Simulation summary

* K2Zn2O3 (space group P21/c): r2SCAN meta-GGA theoretical band-gap energy 2.03 eV
* Ge4Si (space group C2/m): DFT (PBEsol) theoretical band-gap energy 0.18 eV [experimental value: Ge0.8Si0.2 (diamond, random alloy, Fd-3m): band gap = 0.85 eV (300 K)]
* rhombohedral Sb2Se3 (space group R-3m), sheet, 2 layers: HSE06 hybrid DFT (remark: doubtful: the step to a band edge, which was taken from another method's bands, may not hold here) theoretical band-gap energy 0.51 eV [experimental value: bulk Sb2Se3 (Pnma): band gap = 1.2 eV (300 K)]
* BiSbTe3 (space group P2/m, No. 10), sheet, 1 layer: HSE06 hybrid DFT theoretical band-gap energy 1.20 eV
* BaCu2As2 (space group I4/mmm), (100) surface, 10.5 Å film: DFT-LDA theoretical band-gap energy 0.00 eV
* Sb4S3Se3 (space group Pm, No. 6), sheet, 2 layers: PBE+D3(BJ) theoretical band-gap energy 0.94 eV [experimental value: Sb4S3Se3 (alloy, Pnma): band gap = 1.33 eV (nanostructure, optical absorption)]
* Ge3Si2C (space group P3m1, No. 156): PBE+D3(BJ) theoretical band-gap energy 0.00 eV
* orthorhombic PtSi (space group Pnma), (100) surface, 13.9 Å film: revPBE theoretical band-gap energy 0.00 eV [experimental value: bulk PtSi (B31, Pnma): band gap = 0 eV (a metal, no gap)]